Calculated properties

When W₂HfSnS₈ [C2/m, no. 12] is calculated with PET-MAD-S 1.6 (machine-learned potential), the atomic volume is 21.6 Å³ per atom.

When GaAlP₂ [P3m1, no. 156] is calculated with GFN1-xTB (tight binding), the atomic volume is 22.0 Å³ per atom.

We ran Stillinger-Weber (force field) on HgZnS₂ [Cm, no. 8] (+1.6% biaxial strain in the (001) plane) and found that its atomic volume is 22.7 Å³ per atom.

We ran DFT-PBEsol on BaTi2SnO6 [Fm-3m] and found that its atomic volume is 12.2 Å³ per atom.

When Cu₂InAlO₄ [P3̄m1, no. 164] (at 4.5 GPa) is calculated with SevenNet-l3i5+D3(BJ) (machine-learned potential), the atomic volume is 11.5 Å³ per atom.

We ran DFT-PBE on nickeline (NiAs) [P63/mmc] (started as P63/mmc) and found that its atomic volume is 14.5 Å³ per atom. In experiments on it, the volume is 14.07 Å³/atom (diffraction).

When SnPb₃Se₂Te₂ [Pm, no. 6] is calculated with SevenNet-0 (machine-learned potential), the atomic volume is 32.6 Å³ per atom.

We ran MACE-MPA-0 (machine-learned potential) on Ti4CN3 [Cmmm] (-0.8% uniaxial strain along [001]) and found that its atomic volume is 9.6 Å³ per atom.

When SnGeSi₂O₈ [P3, no. 143] (at 4 GPa) is calculated with rigid-ion Morse (force field), the atomic volume is 18.0 Å³ per atom.

When Ga₃PAs₂ [Cm, no. 8] (Cm order) is calculated with GFN1-xTB (tight binding), the atomic volume is 23.5 Å³ per atom.

We ran PET-OMat-S+D3(BJ) (machine-learned potential) on W₃MoS₄Se₄ [P3m1, no. 156] (+2.4% uniaxial strain along [1-100]) and found that its atomic volume is 19.0 Å³ per atom.

When CoCuO₄ [Amm2, no. 38] is calculated with rev-vdW-DF2, the atomic volume is 9.1 Å³ per atom.

When LaTaO₄ [P4̄m2, no. 115] is calculated with MACE-MPA-0 (machine-learned potential), the atomic volume is 12.6 Å³ per atom. In experiments on LaTaO4 (Cmc21), the volume is 13.70 Å³/atom (diffraction).

We ran MACE-MPA-0 (machine-learned potential) on Au₂Ag₃In₃ [Pmm2, no. 25] and found that its atomic volume is 20.1 Å³ per atom.

We ran PET-MAD-S 1.6 (machine-learned potential) on TiHfCN [R3m, no. 160] (-1% uniaxial strain along [11-20]) and found that its atomic volume is 10.9 Å³ per atom.

When InGaO₃ [R3c, no. 161] is calculated with DFT-PBE, the atomic volume is 11.5 Å³ per atom. In experiments on InGaO3 (P63/mmc), the volume is 11.42 Å³/atom (diffraction).

We ran DFT-PBE on SnPbSi2O8 [Pmmm] and found that its atomic volume is 11.0 Å³ per atom.

When Hf₅N₅O₂ [C2/m, no. 12] is calculated with DFT-r2SCAN, the atomic volume is 11.5 Å³ per atom.

When LaAlO₃ [P3m1, no. 156] is calculated with DFT-PBE, the atomic volume is 13.8 Å³ per atom. In experiments on LaAlO3 (Pm-3m), the volume is 11.08 Å³/atom (diffraction).

We ran r²SCAN+SOC on α-cristobalite SiO2 [P41212] and found that its atomic volume is 14.3 Å³ per atom. When it is measured, the volume is 14.27 Å³/atom (296 K, diffraction).

When YCd3 [Fm-3m] is calculated with r²SCAN+rVV10, the atomic volume is 22.3 Å³ per atom. As measured, it has a volume of 25.45 Å³/atom (diffraction).

When InGaAl₂P₄ [Pm, no. 6] (-0.75% uniaxial strain along [010]) is calculated with PET-MAD-S 1.6 (machine-learned potential), the atomic volume is 21.6 Å³ per atom.

We ran CHGNet 0.3.0 (machine-learned potential) on SnPb₃S₄ [Cmmm, no. 65] (at 6 GPa) and found that its atomic volume is 23.5 Å³ per atom.

When Ba₂TiSi₂O₈ [P4bm, no. 100] is calculated with MACE-MPA-0 (machine-learned potential), the atomic volume is 15.3 Å³ per atom. Experiment gives it a volume of 14.57 Å³/atom (diffraction).

We ran rev-vdW-DF2 on PbZnTiO₄ [I4mm, no. 107] and found that its atomic volume is 13.4 Å³ per atom.

We ran GFN1-xTB (tight binding) on TiO₂-II [Pbcn, no. 60] and found that its atomic volume is 9.2 Å³ per atom. In the lab, TiO2 (P42/mnm) shows a volume of 10.39 Å³/atom (diffraction).

When alpha-Ti [P6₃/mmc, no. 194] (+2.25% uniaxial strain along [0001]) is calculated with DFT (LDA), the atomic volume is 16.3 Å³ per atom. In the lab, unstrained Ti (P63/mmc) shows a volume of 17.66 Å³/atom (diffraction).

We ran DFT-PBEsol on Li2NiTiS4 [P2/m] (-1% uniaxial strain along [001]) and found that its atomic volume is 15.1 Å³ per atom.

We ran CHGNet 0.3.0+D3(BJ) (machine-learned potential) on InF₃ [Pm3̄m, no. 221] and found that its atomic volume is 18.1 Å³ per atom. Measurements on InF3 (R-3c) find a volume of 15.19 Å³/atom (diffraction).

We ran GFN1-xTB (tight binding) on TiPt₂Se₆ [P3̄m1, no. 164] (+2.4% biaxial strain in the (0001) plane) and found that its atomic volume is 19.1 Å³ per atom.

We ran DFT-PBEsol on Nb₆AlBi [Pm3̄, no. 200] and found that its atomic volume is 17.9 Å³ per atom.

We ran GFN1-xTB (tight binding) on InGaN₂ [Cm, no. 8] (+3% uniaxial strain along [100]) and found that its atomic volume is 15.1 Å³ per atom.